Calculated properties

According to PBE+D3(BJ), WMoS4 [Pm] (+0.5% biaxial strain in the (001) plane) has an average volume per atom of 17.4 Å^3/atom.
According to DFT (PBE), Cs2MoNaF6 [Fm-3m] (+1.2% biaxial strain in the (111) plane) has a largest atomic spin magnetic moment of 1.710 μ_B, a strain energy per atom of 1.050 meV per atom and a mean in-plane stress σ∥ (positive = tensile) of 0.740 GPa.
According to r2SCAN meta-GGA, SrNbO3 (strontium niobium oxide) [Pm-3m] (on the lattice of SrTiO3) has a total density of states (TDOS) at EF of 0.215 states/eV per atom.
According to HSE06@PBE, anti-CdCl2-type dicesium oxide (+1.2% biaxial strain in the (0001) plane) has a calculated Eg^dir of 2.911 eV. In the lab, unstrained Cs2O (R-3m) shows a smallest direct gap of 2.2 eV (powder, 4.2 K, optical absorption).
According to optB88-vdW, Cs2Pt (caesium platinide) [P6_3/mmc] has a calculated Eg^dir of 1.683 eV.
At the MACE-MPA-0 (machine-learned potential) level, intermetallic MgAl3 [Cmmm] (-3% biaxial strain in the (001) plane) shows an average volume per atom of 17.5 Å^3/atom.
According to GW (G0W0 from PBE), MgCdZnTe3 (magnesium cadmium zinc telluride) [P3m1] has a calculated Eg^dir of 1.908 eV.
At the r2SCAN meta-GGA level, ordered Sn0.2Si0.8C [I-4] (remark: without LO-TO splitting) shows a maximum zone-center phonon frequency (no LO-TO splitting) of 828 1/cm.
According to DFT (PBEsol), Cs4F2ICl [P4/mbm] has a ΔHf of -2.18 eV atom⁻¹.
According to SevenNet-0 (machine-learned potential), Pd2BiSb (palladium bismuth antimonide) [P-6m2] has an average volume per atom of 22.3 Å^3/atom.
At the DFT-LDA level, intermetallic Ni6GaBi [Pmm2] shows an electronic DOS in a window of about ±0.2 eV centered on the Fermi energy of 0.718 states/eV per atom.
According to MACE-MPA-0 (machine-learned potential), CdHgZnTe3 (cadmium mercury zinc telluride) [P3m1] has an average volume per atom of 34.5 Å^3/atom.
At the DFT (PBEsol) level, BaPbGe2O6 [P4/mmm] (remark: without LO-TO splitting) shows a maximum zone-center phonon frequency (no LO-TO splitting) of 616 1/cm.
At the MACE-MPA-0 (machine-learned potential) level, CrMnB8 (chromium manganese boride) [C2/m] (remark: without LO-TO splitting) shows a maximum zone-center phonon frequency (no LO-TO splitting) of 877 1/cm.
At the PBE+D3(BJ) level, V2WMoS8 (vanadium tungsten molybdenum sulfide) [Pmm2] (+0.75% biaxial strain in the (010) plane) shows a distance from molybdenum to the furthest atom in its first coordination sphere of 2.394 Å and an out-of-plane strain normal to (010) of -0.357 %.
At the PBE+D3 level, ordered Ge0.875Sn0.125 [Cm] (remark: doubtful) shows an electronic DOS in a window of about ±0.2 eV centered on the Fermi energy of 0.042 states/eV per atom.